Computed values

Compound, Symmetry, Theory, Lowest optical phonon frequency at Γ (imaginary shown as negative) [cm^-1], Isotropic average of the lattice thermal conductivity tensor at room temperature [W/(m·K)], "Isotopically pure lattice thermal conductivity κ_pure at room temperature, averaged over x, y and z [W/(m·K)]", measured
ZnCd₂Se₃, Imm2, DFT-PBEsol, 39.16, 6.022, 6.150, "ZnCd2Se3 (alloy, P63mc): thermal conductivity 2.449 W/(m K) (295 K, photopyroelectric diffusivity and effusivity)"